DFT results

Q: What does DFT (LDA) give for rutile TiO2 ((110) film at -3% biaxial strain, space group C2/m, the ideal rutile cell's axes a ≤ b) (remark: not checked against measurements; functionals give different space groups)?
A: The lattice constant a is 4.481 Å, the lattice constant b is 4.574 Å, the lattice constant c is 2.832 Å, the volume per formula unit is 28.98 Å³ and the largest deviation of a cell angle from 90° is 2.8 degrees.

Task: estimate the DFT (LDA) result for zinc-doped wurtzite BeO (41.7% of cation sites) (fully relaxed, single Be28Zn20O48 SQS) (remark: not checked against measurements).
Answer: lattice constant a 2.883 Å and lattice constant c 4.682 Å

Q: What does r2SCAN+rVV10 give for beryllium-doped wurtzite ZnO (25% of cation sites) ((0001) layer biaxially strained by +2%, one Zn36Be12O48 quasirandom cell, no configurational averaging) (remark: not checked against measurements)?
A: The lattice constant a is 3.150 Å and the lattice constant c is 4.882 Å.

Task: estimate the DFT-r2SCAN result for B and La co-doped wurtzite AlN (4.17% and 4.17% of cation sites, respectively) (fully relaxed, single Al44B2La2N48 SQS) (remark: not checked against measurements).
Answer: lattice constant a 3.122 Å and lattice constant c 5.007 Å

Q: What does DFT-r2SCAN give for SrAu2Al2 (space group #129)?
A: The lattice constant a is 4.487 Å and the lattice constant c is 10.550 Å.

Task: estimate the DFT-r2SCAN result for polar orthorhombic (Pca21) Hf0.5Zr0.5O2 with Al on 6.25% of the cation sites and compensating vacancies on 1.56% of the O sites ((111) layer biaxially strained by -2%, one Hf15Zr15Al2O63 quasirandom cell, no configurational averaging) (remark: not checked against measurements; the polar phase is strongly distorted).
Answer: lattice constant a 5.241 Å, lattice constant b 5.035 Å and lattice constant c 5.057 Å

Q: What does DFT-r2SCAN give for indium-doped wurtzite GaN (16.7% of cation sites) ((0001) layer biaxially strained by +2%, one Ga40In8N48 quasirandom cell, no configurational averaging) (remark: not checked against measurements)?
A: The lattice constant a is 3.309 Å and the lattice constant c is 5.215 Å.

Q: What does DFT-PBEsol give for B3-type AlN with Sb at 16.7% cation-site occupancy (fully relaxed, single Al40Sb8N48 SQS) (remark: not checked against measurements)?
A: The lattice constant a is 4.501 Å.

Task: estimate the DFT-PBEsol result for Zr-doped wurtzite AlN with Zr on 6.25% of cation sites and charge-compensating vacancies on 2.08% of cation sites ((0001) layer biaxially strained by -1%, one Al44Zr3N48 quasirandom cell, no configurational averaging) (remark: not checked against measurements).
Answer: lattice constant a 3.126 Å and lattice constant c 4.997 Å

Task: estimate the r2SCAN+rVV10 result for B3-type GaN with Gd at 33.3% cation-site occupancy (fully relaxed, single Ga32Gd16N48 SQS) (remark: not checked against measurements).
Answer: lattice constant a 4.756 Å

Task: estimate the r2SCAN+rVV10 result for TiO2:Al,Sb (rutile, 1 Al_Ti + 1 Sb_Ti in 8 f.u.) (zero-stress geometry, most favorable configuration found, SG Imm2, directions from the ideal rutile cell, a ≤ b) (remark: not checked against measurements).
Answer: lattice constant a 4.575 Å, lattice constant b 4.575 Å, lattice constant c 2.961 Å, volume per formula unit 30.98 Å³ and largest deviation of a cell angle from 90° 0.1 degrees

Q: What does DFT-r2SCAN give for Li2Rh3B2 (space group #55) (unit cell chosen so that c < a < b)?
A: The lattice constant a is 5.755 Å, the lattice constant b is 9.455 Å and the lattice constant c is 2.829 Å.

Q: What does DFT-PBEsol give for layer-ordered aluminum-substituted ZrO2 in the polar oIII phase (Pca2_1, 12.5 cat.% dopant filling consecutive cation planes in turn normal to a, compensated by V_O on 3.12% of the O sublattice) (Zr28Al4O62 supercell, zero stress) (remark: not checked against measurements; the polar phase is strongly distorted)?
A: The lattice constant a is 5.205 Å, the lattice constant b is 5.017 Å and the lattice constant c is 5.062 Å.

Task: estimate the DFT-PBEsol result for (Y, Li) co-doped anatase TiO2 (2 Y_Ti + 2 Li_i in 8 f.u.) (most stable configuration found, cell and ions fully relaxed, P-1 symmetry, ideal anatase axes (a ≤ b)) (remark: not checked against measurements; the anatase cell is partly reconstructed).
Answer: lattice constant a 3.683 Å, lattice constant b 3.823 Å, lattice constant c 10.804 Å, volume per formula unit 37.63 Å³ and largest deviation of a cell angle from 90° 8.2 degrees

Task: estimate the DFT-r2SCAN result for SrAg2Si2 (space group #139).
Answer: lattice constant a 4.3863 Å and lattice constant c 10.4971 Å
Measurements on it find a = 4.383, c = 10.464 Å (X-ray powder diffraction).

Q: What does DFT (LDA) give for wurtzite GaN with Zn on 25% of the cation sites and Mo on 8.33% of the cation sites (stress-free, one quasi-random Ga32Zn12Mo4N48 cell) (remark: not checked against measurements)?
A: The lattice constant a is 3.188 Å and the lattice constant c is 5.177 Å.

Q: What does DFT-PBEsol give for perovskite CaTiO3 with 1 Y for Ti and 1 F for O in 8 formula units (lowest arrangement found, stress-free, space group P1, pseudocubic axes a ≤ b ≤ c) (remark: not checked against measurements)?
A: The lattice constant a is 3.849 Å, the lattice constant b is 3.850 Å, the lattice constant c is 3.872 Å, the volume per formula unit is 57.35 Å³, the mean bond angle at the anions that join octahedra is 150.3 degrees and the largest deviation of a cell angle from 90° is 1.4 degrees.

Task: estimate the DFT (LDA) result for B1-phase GaN with Zn occupying 12.5% and Ti occupying 12.5% of cation sites (fully relaxed, single Ga36Zn6Ti6N48 SQS) (remark: not checked against measurements).
Answer: lattice constant a 4.200 Å

Q: What does DFT (LDA) give for scandium-doped wurtzite GaN (58.3% of cation sites) (fully relaxed, single Sc28Ga20N48 SQS)?
A: The lattice constant a is 3.455 Å and the lattice constant c is 4.710 Å.

Q: What does DFT-r2SCAN give for LuCuSb2 (space group #129)?
A: The lattice constant a is 4.239 Å and the lattice constant c is 9.778 Å.

Q: What does r2SCAN+rVV10 give for wurtzite Al0.67Sc0.33N with Ca on 2.08% of the cation sites and Ti on 2.08% of the cation sites (stress-free, one quasi-random Al30Sc16TiCaN48 cell) (remark: not checked against measurements)?
A: The lattice constant a is 3.283 Å and the lattice constant c is 4.992 Å.

Q: What does RPBE give for LiPt (space group #187)?
A: The lattice constant a is 2.7797 Å and the lattice constant c is 4.2749 Å.
Experiment gives LiPt (P-6m2) a = 2.728, c = 4.226 Å (diffraction).

Q: What does DFT-r2SCAN give for fcc Cu0.833Ni0.167 with random site occupancy?
A: The lattice constant a is 3.555 Å, the mean Cu-Cu bond length is 2.518 Å, the mean Cu-Ni bond length is 2.506 Å and the mean Ni-Ni bond length is 2.486 Å.

Q: What does DFT-HSE06 give for polar orthorhombic (Pca21) Hf0.5Zr0.5O2 with W on 12.5% of the cation sites and compensating vacancies on 6.25% of the cation sites (stress-free, one quasi-random Zr14Hf12W4O64 cell) (remark: not checked against measurements; the polar phase is strongly distorted)?
A: The lattice constant a is 5.452 Å, the lattice constant b is 4.988 Å and the lattice constant c is 5.111 Å.